Lattice constant c, by material and method

CsCaCO3F (P-62m)
- calculated, DFT (r2SCAN): 4.558 Å
- experiment: 4.54 Å

Ni2TlS2 (I4/mmm)
- calculated, DFT (PBEsol): 12.54 Å
- calculated, DFT (r2SCAN): 12.8 Å
- calculated, DFT (PBE): 12.91 Å
- experiment: 12.77 Å (diffraction)

Th2Pd (I4/mcm)
- calculated, DFT (r2SCAN): 5.951 Å
- experiment: 5.942 Å (diffraction)
- experiment: 5.93 Å (CuAl2 type)

ErTlS2 (R-3m)
- calculated, DFT (PBEsol): 21.72 Å
- experiment: 22.44 Å (diffraction)